DFT results

DD-r2SCANH with spin-orbit coupling gives tetragonal Ga2Te5 (space group No. 87) a calculated bandgap energy of 1.44 eV. Experiment gives Ga2Te5 (I4/m) a smallest direct gap of 1.36 eV (film, optical absorption corrected for scattering).

hybrid DFT (HSE06) gives orthorhombic HfSe5 (space group No. 63) (remark: without spin-orbit coupling) a calculated bandgap energy of 0.00 eV.

HSEsol predicts that triclinic CaMg15Cd8Te8Se16 (space group No. 1) has a calculated bandgap energy of 2.75 eV.

hybrid DFT (HSE06) predicts that tetragonal Ca4As2Se (space group No. 122) has a calculated bandgap energy of 2.38 eV.

DFT (r2SCAN) gives tetragonal TiZnGa2 (space group No. 123) a calculated bandgap energy of 0.00 eV.

r2SCAN+rVV10 predicts that orthorhombic CsTmHgS3 (space group No. 63) (remark: 4f levels left out) has a calculated bandgap energy of 2.44 eV.

DFT (r2SCAN) gives kappa-Hf9Mo4B a calculated bandgap energy of 0.00 eV.

DFT (r2SCAN) gives tetragonal Sr3Al2O6 (space group No. 139) a calculated bandgap energy of 2.64 eV. Experiment gives Sr3Al2O6 (Pa-3) a band gap of 6.3 eV.

r2SCANh predicts that SrZn15Si8O32 (space group P1) has a calculated bandgap energy of 4.37 eV.

DFT (r2SCAN) predicts that cubic HfOS (space group No. 198) has a calculated bandgap energy of 3.29 eV.

QSGW gives Na2GeO3 (space group Cmc21) a calculated bandgap energy of 8.20 eV.

hybrid DFT (HSE06) predicts that RuSi4P4 (space group P1) has a calculated bandgap energy of 2.23 eV. In the lab, it shows a band gap of 1.9 eV (powder, diffuse reflectance).

r2SCAN+U predicts that orthorhombic Dy2FeSbO7 (space group No. 74) (remark: 4f levels left out) has a calculated bandgap energy of 2.42 eV.

hybrid DFT (HSE06) gives monoclinic BaGa2As2 (space group No. 14) a calculated bandgap energy of 1.67 eV.

HSE06 with spin-orbit coupling gives orthorhombic SiSeS (space group No. 46) a calculated bandgap energy of 3.21 eV.

r2SCANh predicts that Mg2Ti3O8 (space group P63mc) has a calculated bandgap energy of 4.11 eV.